{"compound": "AlB2-type B2Zr", "lab value": "shear modulus = 221 GPa, Young's modulus = 450 GPa (ceramic), C11 = 567.8 GPa (single crystal, 300 K), C12 = 56.9 GPa (single crystal, 300 K), C13 = 120.5 GPa (single crystal, 300 K), C33 = 436.1 GPa (single crystal, 300 K)", "method": "PET-OMat-S (machine-learned potential)", "shear modulus (VRH average) [GPa]": 223.4, "isotropic Young's modulus in the Voigt–Reuss–Hill (VRH) scheme [GPa]": 504.3, "C11 [GPa]": 529.5, "C12 [GPa]": 38.11, "C13 [GPa]": 123.9, "C33 [GPa]": 408.8}
{"compound": "intermetallic VAu2", "space_group": "C2/m, monoclinic", "method": "DFT (PBEsol)", "density of states N(E) averaged over approximately EF ± 0.4 eV [states/eV per atom]": 0.854}